First-principles data

In the lab, CsO4I (Pnma) shows a volume of 21.20 Å³/atom (diffraction). SG4 predicts that CsO₄I [I4₁/amd] has a V/N of 23 Å^3/atom.
When unstrained PtIn2 (Fm-3m) is measured, the volume is 21.48 Å³/atom (diffraction). HSE06 gives damiaoite (PtIn₂) (+1.2% biaxial strain in the (111) plane) a V/N of 22 Å^3/atom.
As measured, HfSiO4 (I41/amd) has a volume of 10.73 Å³/atom (diffraction). r2SCAN predicts that HfSiO₄ [P6₃mc] has a V/N of 23 Å^3/atom.
PBEsol+D3(BJ) gives CsLiMgS₂ [I4̄m2] a V/N of 23 Å^3/atom.
MACE-MPA-0 (machine-learned potential) gives K₂MgSiS₄ [I4̄2m] a V/N of 24 Å^3/atom.
Experimentally, unstrained In2O3 (Ia-3) has a volume of 12.94 Å³/atom (diffraction). r2SCAN predicts that c-In₂O₃ (+2.4% biaxial strain in the (001) plane) has a V/N of 13 Å^3/atom.
HSE06 predicts that La₄Pt₂Cu₅Ag [Fmm2] has a V/N of 22 Å^3/atom.
In the lab, unstrained HfO2 (P21/c) shows a volume of 11.53 Å³/atom (diffraction). BEEF-vdW gives anatase HfO₂ [I4₁/amd] (-2% uniaxial strain along [001]) a V/N of 14 Å^3/atom.
Measurements on NiPbF6 (R-3) find a volume of 13.71 Å³/atom (diffraction). HSE06 gives NiPbF₆ [R3̄] a V/N of 14 Å^3/atom.
PET-OMat-S (machine-learned potential) predicts that Eu₂Pd₄AsP₃ [Amm2] has a V/N of 18 Å^3/atom.
PBEsol gives In₃P₂As [P3̄m1] (+1% uniaxial strain along [0001]) a V/N of 21 Å^3/atom.
r2SCAN+rVV10 gives SnGeSc₂S₅ [R3m] a V/N of 23 Å^3/atom.
HSEsol predicts that CaAlF₆ [Fm3̄m] has a V/N of 16 Å^3/atom.
OFR2 gives ZrAl3-type Pd₃In (-2% biaxial strain in the (100) plane) a V/N of 15 Å^3/atom.
optB88-vdW gives VCrNi8 [P4/m] (+2.4% biaxial strain in the (001) plane) a V/N of 11 Å^3/atom.
r2SCAN predicts that TiAl₅ [C2/m] has a V/N of 16 Å^3/atom.